First-principles data

TeO2 (Fdd2)
functional: HSE06
calculated minimum direct band gap: 5.132 eV
lab value: TeO2 (alpha-TeO2 (paratellurite), P41212): smallest direct gap 3.79 eV (powder, diffuse reflectance spectroscopy)

PbTi₂O₅ (Pmmn, No. 59), at 4.5 GPa
functional: r2SCAN
calculated minimum direct band gap: 2.417 eV

BaCdH₂O₂At₂ (Cm, No. 8)
functional: DSH
calculated minimum direct band gap: 4.086 eV

B₃PAsSb (P3m1, No. 156), at 4 GPa
functional: r2SCAN
calculated minimum direct band gap: 1.822 eV

TiGeO₄ (I4̄m2, No. 119), -1% biaxial strain in the (001) plane
functional: Hartree-Fock
calculated minimum direct band gap: 13.88 eV

Mg₃ZnSeTe₃ (Cm, No. 8), -1.5% biaxial strain in the (100) plane
functional: optB88-vdW
calculated minimum direct band gap: 1.529 eV

tetragonal lead(II) oxide, +3% biaxial strain in the (110) plane, other dimensions held
functional: GLLB-SC
calculated minimum direct band gap: 3.703 eV
lab value: unstrained PbO (P4/nmm): smallest direct gap 2.84 eV (300 K, optical absorption)

Ag₂MgHgF₆ (R3, No. 146), on the lattice of Na2MgHgF6
functional: HSE06
calculated minimum direct band gap: 3.161 eV

MgSiO3 (Ibam), +3.38% shear strain between [001] and [010]
functional: DD-r2SCANH
calculated minimum direct band gap: 9.176 eV
lab value: unstrained MgSiO3 (enstatite, Pbca): band gap 8.8 eV (300 K, normal-incidence specular reflectance)

BaSr₂S₃ (Immm, No. 71)
functional: BLYP
calculated minimum direct band gap: 2.079 eV

ScSnIO₆ (P312, No. 149)
functional: r2SCAN
calculated minimum direct band gap: 1.572 eV

Rb₂Te₅ (C2/m, No. 12), on the lattice of Cs2Te5
functional: HSE06
calculated minimum direct band gap: 1.362 eV

CdSnCl6 (R-3)
functional: PBEsol
calculated minimum direct band gap: 1.958 eV

AgBS₂ (I4̄2d, No. 122), -3% biaxial strain in the (001) plane
functional: M06-HF
calculated minimum direct band gap: 7.969 eV

Pb₃CdSSe₃ (Imm2, No. 44), +1% biaxial strain in the (001) plane, other dimensions held
functional: HSE12
calculated minimum direct band gap: 1.788 eV

GaB3N3P (R3m)
functional: evGW@r2SCAN
calculated minimum direct band gap: 2.799 eV